Zn_In in rhombohedral InCu3O2 in R-3m (1 out of 4) was studied in DFT-PBE, where its lattice parameter along the a axis equals 5.905 angstrom, its cell parameter along the c axis equals 9.470 angstrom, its doped-site bond distance d_avg, averaged over the 2 nearest neighbours equals 2.051 angstrom and its ΔV_atom/V_atom equals -4.493 %.
Within DFT-PBE, trigonal InGaAsSb in P3m1 (+0.5% biaxial strain in the (0001) plane, indexed on the ordered cell) is found to have a lattice parameter along the a axis of 4.393 angstrom and a cell parameter along the c axis of 7.247 angstrom.
Within DFT-PBEsol, monoclinic Zr2Ti3 in Cm is found to have a lattice parameter along the a axis of 10.97 angstrom, a b-axis length of 3.045 angstrom and a cell parameter along the c axis of 11.42 angstrom.
Within DFT-PBEsol, Pb_Sb (6-fold site) in monoclinic CaSb2 in P2_1/m (1 out of 16) is found to have a lattice parameter along the a axis of 4.540 angstrom, a b-axis length of 4.321 angstrom, a cell parameter along the c axis of 8.649 angstrom, a doped-site bond distance d_avg, averaged over the 6 nearest neighbours of 3.183 angstrom and a ΔV_atom/V_atom of 0.793 %.
Within DFT-PBEsol, orthorhombic Fe3CoNi8 in Pmmm is found to have a lattice parameter along the a axis of 3.472 angstrom, a b-axis length of 3.512 angstrom and a cell parameter along the c axis of 10.40 angstrom.
Within DFT-PBE, β-Sn in I4_1/amd is found to have a lattice parameter along the a axis of 5.932 angstrom and a cell parameter along the c axis of 3.229 angstrom. When it is measured, a = 5.831, c = 3.182 Å (β).
Within DFT-PBE, tetragonal YScPb in I4/mmm is found to have a lattice parameter along the a axis of 4.494 angstrom, a cell parameter along the c axis of 16.35 angstrom, a D_calc of 6.860 g/cm³, a mean nearest-neighbour distance of 3.145 angstrom and a closest atom–atom distance of 3.120 angstrom.
Within DFT-PBE, Ni_Au in tetragonal Zr2Au in I4/mmm (1 out of 9) is found to have a lattice parameter along the a axis of 3.297 angstrom, a cell parameter along the c axis of 11.63 angstrom, a doped-site bond distance d_avg, averaged over the 12 nearest neighbours of 3.085 angstrom and a ΔV_atom/V_atom of -1.163 %.
tetragonal HfCd in P4/nmm was studied in DFT-PBEsol, where its lattice parameter along the a axis equals 3.024 angstrom, its cell parameter along the c axis equals 9.041 angstrom, its D_calc equals 11.68 g/cm³, its mean nearest-neighbour distance equals 3.024 angstrom and its closest atom–atom distance equals 3.024 angstrom.
InAlSb2 in Cm was studied in DFT-PBEsol, where its lattice parameter along the a axis equals 14.85 angstrom, its b-axis length equals 4.487 angstrom, its cell parameter along the c axis equals 7.757 angstrom and its angle between the a and c axes of the conventional cell equals 100.0 degrees.
Within DFT-PBE, zinc blende SiGe is found to have a lattice parameter along the a axis of 5.597 angstrom, a D_calc of 3.815 g/cm³, a mean nearest-neighbour distance of 2.424 angstrom and a d_min (non-H atoms only) of 2.424 angstrom.
Sb substituting for Mg (site 2 of 2) in Mg3Zn2O5 in R-3m (1 in 12) was studied in DFT-PBE, where its lattice parameter along the a axis equals 3.089 angstrom, its cell parameter along the c axis equals 37.62 angstrom, its doped-site bond distance d_avg, averaged over the 6 nearest neighbours equals 2.281 angstrom and its ΔV_atom/V_atom equals 5.361 %.
CuAu-I-type PtMn was studied in DFT-r2SCAN (remark: not the ground state), where its lattice parameter along the a axis equals 2.951 angstrom, its cell parameter along the c axis equals 3.454 angstrom, its D_calc equals 13.80 g/cm³, its mean nearest-neighbour distance equals 2.709 angstrom and its closest atom–atom distance equals 2.709 angstrom. Experiment gives it a = 2.83, c = 3.665 Å (L1_0, primitive tetragonal cell).
Se substituting for I (site 1 of 2) in β-BiI in C2/m (1 in 12) was studied in PBE+D3(BJ), where its lattice parameter along the a axis equals 14.29 angstrom, its b-axis length equals 4.336 angstrom, its cell parameter along the c axis equals 10.55 angstrom, its doped-site bond distance d_avg, averaged over the 2 nearest neighbours equals 2.755 angstrom and its ΔV_atom/V_atom equals -2.454 %.
Within rev-vdW-DF2, BiCrS2Br2 in Pmm2 is found to have a lattice parameter along the a axis of 3.752 angstrom, a b-axis length of 5.173 angstrom, a cell parameter along the c axis of 8.257 angstrom, a D_calc of 5.024 g/cm³, a mean nearest-neighbour distance of 2.595 angstrom and a mean interlayer spacing ⟨d⟩ of 8.257 angstrom.
Within DFT-PBE, C_N (next to 3 Ga and 3 Y) in trigonal YScGaN3 in P3m1 (-3% biaxial strain in the (0001) plane, 1/12 doping) is found to have a lattice parameter along the a axis of 3.170 angstrom, a cell parameter along the c axis of 7.922 angstrom, a doped-site bond distance d_avg, averaged over the 6 nearest neighbours of 2.265 angstrom and a ΔV_atom/V_atom of 0.490 %.
Within DFT-r2SCAN, β-Ga2Se3 is found to have a lattice parameter along the a axis of 6.724 angstrom, a b-axis length of 11.82 angstrom, a cell parameter along the c axis of 6.693 angstrom and an angle between the a and c axes of the conventional cell of 108.6 degrees. Measurements on it find a = 6.661, b = 11.652, c = 6.649 Å (X-ray powder diffraction, on the paper's own axes).
Fe_Ga (site 3 of 4) in trigonal Ga2AlAs3 in P3m1 (1 out of 12) was studied in DFT-PBE, where its lattice parameter along the a axis equals 4.048 angstrom, its cell parameter along the c axis equals 20.07 angstrom, its doped-site bond distance d_avg, averaged over the 4 nearest neighbours equals 2.411 angstrom and its ΔV_atom/V_atom equals -0.460 %.
Within DFT-PBEsol, Te_P (4-fold site) in monoclinic Au2P3 in C2/m (doped with 5.56% tellurium) is found to have a lattice parameter along the a axis of 5.851 angstrom, a b-axis length of 14.63 angstrom, a cell parameter along the c axis of 4.731 angstrom, a doped-site bond distance d_avg, averaged over the 4 nearest neighbours of 2.600 angstrom and a ΔV_atom/V_atom of 3.178 %.
trigonal Mo2SSeTe2 in P3m1 was studied in PBE+D3(BJ), where its lattice parameter along the a axis equals 3.347 angstrom and its cell parameter along the c axis equals 13.04 angstrom.
monoclinic Li2ZnSi3 in Cm was studied in DFT-PBE, where its lattice parameter along the a axis equals 7.053 angstrom, its b-axis length equals 4.072 angstrom and its cell parameter along the c axis equals 6.572 angstrom.
Mg_In in orthorhombic InGa2N3 in Cmc2_1 (1 out of 4) was studied in DFT-PBEsol, where its lattice parameter along the a axis equals 3.246 angstrom, its b-axis length equals 17.15 angstrom, its cell parameter along the c axis equals 5.349 angstrom, its doped-site bond distance d_avg, averaged over the 4 nearest neighbours equals 2.084 angstrom and its ΔV_atom/V_atom equals -1.611 %.
Within DFT-PBEsol, P_S (site 1 of 2) in monoclinic SrLa2S2Se2 in Cc (doped with 25% phosphorus) is found to have a lattice parameter along the a axis of 8.952 angstrom, a b-axis length of 12.49 angstrom, a cell parameter along the c axis of 7.703 angstrom, a doped-site bond distance d_avg, averaged over the 9 nearest neighbours of 3.140 angstrom and a ΔV_atom/V_atom of 0.459 %.
hexagonal Y2O3 in P-3m1 was studied in DFT-PBE, where its lattice parameter along the a axis equals 3.661 angstrom, its cell parameter along the c axis equals 5.886 angstrom, its D_calc equals 5.488 g/cm³, its mean nearest-neighbour distance equals 2.275 angstrom and its closest atom–atom distance equals 2.200 angstrom. As measured, Y2O3 (bcc, Ia-3) has a density of 5.03 g/cm³.